Calculated properties

Within MS-PBEl, Zr3Au (P4/mmm) is found to have a cell volume per atom of 21.5 Å^3/atom. Experiment gives Zr3Au (Pm-3n) a volume of 20.64 Å³/atom (diffraction).
SrBe<sub>2</sub>PAs (I4mm) was studied in PET-OMAD-S (machine-learned potential), where its cell volume per atom equals 17.1 Å^3/atom.
Cs<sub>2</sub>CaTe<sub>2</sub> (Ibam) was studied in DFT-LDA, where its cell volume per atom equals 45.4 Å^3/atom.
Within PET-OMAD-S (machine-learned potential), BaPtInSn<sub>2</sub> (Imm2) is found to have a cell volume per atom of 26.4 Å^3/atom.
Within DFT (PBEsol), MgTe (P4<sub>2</sub>/mnm) is found to have a cell volume per atom of 34.8 Å^3/atom. Experimentally, MgTe (P63mc) has a volume of 33.00 Å³/atom (diffraction).
Within r2SCAN meta-GGA, FrK<sub>3</sub>Cl<sub>4</sub> (Cmmm) is found to have a cell volume per atom of 35.0 Å^3/atom.
wurtzite InP (uniaxially strained by -2.4% along [11-20]) was studied in GFN1-xTB (tight binding), where its cell volume per atom equals 26.5 Å^3/atom. Measurements on unstrained InP (F-43m) find a volume of 25.27 Å³/atom (diffraction).
Within DFT (PBEsol), ordered In<sub>0.75</sub>Al<sub>0.25</sub>As (P3m1) (under biaxial strain of +0.75% in the (0001) plane) is found to have a cell volume per atom of 27.1 Å^3/atom.
MgIn<sub>2</sub>GeN<sub>4</sub> (I-42m) (under biaxial strain of -1% in the (100) plane) was studied in DFT-LDA, where its cell volume per atom equals 13.2 Å^3/atom.
Hf3TiRh2 (P4mm) was studied in r2SCAN meta-GGA, where its cell volume per atom equals 17.8 Å^3/atom.
KRuSe<sub>2</sub> (R3m) was studied in HSE06 hybrid DFT, where its cell volume per atom equals 22.8 Å^3/atom.
Te<sub>2</sub>Se (P6<sub>3</sub>mc) (uniaxially strained by +3% along [1-100]) was studied in PET-OMat-S+D3(BJ) (machine-learned potential), where its cell volume per atom equals 29.3 Å^3/atom.
Mg<sub>2</sub>SbAsO<sub>6</sub> (Cmcm) was studied in r2SCAN meta-GGA, where its cell volume per atom equals 13.0 Å^3/atom.
V<sub>2</sub>Ni (Fmmm) (under biaxial strain of +2% in the (010) plane) was studied in MEAM (force field) (remark: doubtful: it relaxed to a cell whose proportions differ from the given one's by over 8%), where its cell volume per atom equals 13.1 Å^3/atom.
Within LAK, NaBeP (P4/nmm) is found to have a cell volume per atom of 15.4 Å^3/atom.
zinc-blende CdTe (F-43m) (+2% biaxial strain in the (111) plane) was studied in DFT (PBEsol), where its cell volume per atom equals 35.0 Å^3/atom. Experiment gives unstrained CdTe (F-43m) a volume of 34.01 Å³/atom (diffraction).
Within HSE06 hybrid DFT, MgCd<sub>3</sub>SeTe<sub>3</sub> (P3m1) (uniaxially strained by +0.75% along [11-20]) is found to have a cell volume per atom of 33.4 Å^3/atom.
Within mBEEF, SrPt3In2 (P6/mmm) is found to have a cell volume per atom of 20.4 Å^3/atom.
CdZn4S3Te2 (R3m) (-0.75% biaxial strain in the (11-20) plane) was studied in r2SCAN meta-GGA, where its cell volume per atom equals 24.0 Å^3/atom.
WNi4 (I4/m) (+1.2% uniaxial strain along [110]) was studied in r2SCAN meta-GGA, where its cell volume per atom equals 11.4 Å^3/atom. As measured, unstrained WNi4 (I4/m) has a volume of 11.67 Å³/atom (diffraction).
Within r2SCAN meta-GGA, Mg<sub>2</sub>YNbO<sub>6</sub> (R3) is found to have a cell volume per atom of 11.6 Å^3/atom.
Within PET-OMat-S (machine-learned potential), ordered IrSi<sub>1.5</sub>Ge<sub>0.5</sub> (Pm) is found to have a cell volume per atom of 16.1 Å^3/atom.
GeSi<sub>2</sub> (Imma) was studied in Tersoff (force field), where its cell volume per atom equals 20.8 Å^3/atom.
Within PET-OMAD-S (machine-learned potential), ZnCdSi<sub>2</sub>P<sub>3</sub>As (P1) is found to have a cell volume per atom of 20.4 Å^3/atom.